{"formula": "BaSr2O3", "sg": "#71", "xc": "r2SCAN", "calculated band gap Eg [eV]": 2.80}
{"formula": "Pb3Si11", "sg": "#119", "xc": "r2SCAN", "calculated band gap Eg [eV]": 0.00}
{"formula": "Ta4TeSe7", "sg": "P3m1", "xc": "rVV10", "incompressibility [GPa]": 40}
{"formula": "CrRh3", "sg": "P63/mmc", "xc": "PBEsol", "near-Fermi-level density of states (DOS, window half-width ≈ 0.2 eV) [states/eV per atom]": 0.979, "spin polarization near the Fermi level [%]": 24.62, "maximum local spin moment [μ_B]": 0.664}
{"formula": "Ir3In2Al", "sg": "#123", "case": "ε_biax = +3.6% in the (001) plane", "xc": "r2SCAN+SOC", "near-Fermi-level density of states (DOS, window half-width ≈ 0.2 eV) [states/eV per atom]": 0.325, "energy relative to the unstrained structure [meV/atom]": 27.34, "avg. in-plane stress (+ = tension) [GPa]": 6.697}
{"formula": "ZrTiZn", "sg": "I4mm", "xc": "PET-MAD-S 1.6 (machine-learned potential)", "atomic volume [A^3/atom]": 18.3}
{"formula": "Tl4H3F", "sg": "I4/mmm", "case": "on the lattice of K4H3F", "xc": "PBEsol", "near-Fermi-level density of states (DOS, window half-width ≈ 0.2 eV) [states/eV per atom]": 0.170}
{"formula": "InTaO4", "sg": "#12", "xc": "r2SCAN+D3(BJ)", "static dielectric constant κ": 14.2}
{"formula": "Be2GeSiAs4", "sg": "#82", "xc": "SevenNet-l3i5 (machine-learned potential)", "second-order elastic constant C44 [GPa]": 42.23, "polycrystalline Poisson's ratio ν (Hill average)": 0.308, "vL (polycrystal) [km s⁻¹]": 5.335, "shear sound speed (polycrystalline) [km s⁻¹]": 2.808, "ΘD (elastic) [K]": 345.4}
{"formula": "VNbMo6", "sg": "#123", "xc": "PBEsol", "atomic volume [A^3/atom]": 15.3}
{"formula": "Y3Ag4InO8", "sg": "#166", "xc": "MACE-MPA-0 (machine-learned potential)", "Hill shear modulus [GPa]": 30.06, "modulus of elasticity (Hill average) [GPa]": 81.75, "polycrystalline Poisson's ratio ν (Hill average)": 0.360}
{"formula": "Cd2HgS2Te", "sg": "#156", "xc": "vdW-DF-cx", "atomic volume [A^3/atom]": 28.3}
{"formula": "Ra3SrO4", "sg": "Cmmm", "xc": "PET-MAD-S 1.6 (machine-learned potential)", "atomic volume [A^3/atom]": 21.8}
{"formula": "Cs3RbTe2", "sg": "#115", "case": "ε_biax = +1.5% in the (001) plane", "xc": "r2SCAN+D3(BJ)", "static dielectric constant κ": 5.8}
{"formula": "Hf4CF3", "sg": "Pm-3m", "xc": "PBEsol", "remark": "without LO-TO splitting", "highest phonon wavenumber at q = 0 (without LO–TO splitting) [1/cm]": 428}
{"formula": "In", "sg": "P63/mmc", "case": "started as P63/mmc", "xc": "PBEsol", "energy relative to the I4/mmm phase [meV/atom]": 3.56}
{"formula": "AgNi2Si", "sg": "#140", "xc": "optB86b-vdW", "formation energy per atom [eV/atom]": -0.11}
{"formula": "RhPd3", "sg": "#139", "xc": "PBEsol", "remark": "doubtful: two programs disagree under PBEsol", "magnetization M [μB per atom]": 0.28}
{"formula": "Al7P3AsSb3", "sg": "R3m", "xc": "PBEsol", "formation energy per atom [eV/atom]": -0.29}
{"formula": "CdBe2S2Se", "sg": "#44", "case": "+1.6% strain applied along the [100] axis", "xc": "r2SCAN", "atomic volume [A^3/atom]": 18.5}
{"formula": "A15 V3Sn", "sg": "#223", "measured": "volume 14.99 Å³/atom (diffraction)", "xc": "r2SCAN", "atomic volume [A^3/atom]": 15.0}
{"formula": "Li3BiSe4", "sg": "#65", "xc": "HSEsol", "calculated band gap Eg [eV]": 0.00}
{"formula": "MnHfF6", "sg": "#148", "xc": "r2SCAN", "remark": "doubtful: the cell may not be fully relaxed", "atomic volume [A^3/atom]": 17.1}
{"formula": "TaCrC", "sg": "#156", "xc": "r2SCAN", "unit cell dimension a [Å]": 3.000, "unit-cell edge length c [Å]": 4.535, "crystal density [g/cm3]": 11.51, "nearest-neighbor distance averaged over all atoms [Å]": 2.044, "shortest center-to-vertex distance in the Cr coordination polyhedron [Å]": 1.984, "longest Cr bond length in the first coordination shell [Å]": 1.984}
{"formula": "Ba2LuPO6", "sg": "#225", "xc": "PBEsol", "static dielectric constant κ": 20.5}
{"formula": "InGa3N3As", "sg": "P3m1", "xc": "PBEsol", "remark": "without LO-TO splitting", "highest phonon wavenumber at q = 0 (without LO–TO splitting) [1/cm]": 626}
{"formula": "SrCa2LaNi", "sg": "#123", "xc": "PBEsol", "formation energy per atom [eV/atom]": -0.06}
{"formula": "AgCu2Al", "sg": "P-6m2", "xc": "TPSS", "near-Fermi-level density of states (DOS, window half-width ≈ 0.2 eV) [states/eV per atom]": 0.215, "Fermi-surface average of vF [10⁵ m/s]": 9.622}
{"formula": "ZnNiO2", "sg": "#47", "xc": "DD-r2SCANH", "maximum local spin moment [μ_B]": 1.662}
{"formula": "Mg4SeTe3", "sg": "#160", "xc": "GW (G0W0 from r2SCAN)", "calculated band gap Eg [eV]": 3.49}
{"formula": "BSiPN4", "sg": "R3", "xc": "MACE-MPA-0 (machine-learned potential)", "remark": "without LO-TO splitting", "highest phonon wavenumber at q = 0 (without LO–TO splitting) [1/cm]": 1038}
{"formula": "Cs2NaInH6", "sg": "#225", "case": "at 3 gigapascals", "xc": "TPSSh", "calculated Eg^dir [eV]": 2.964}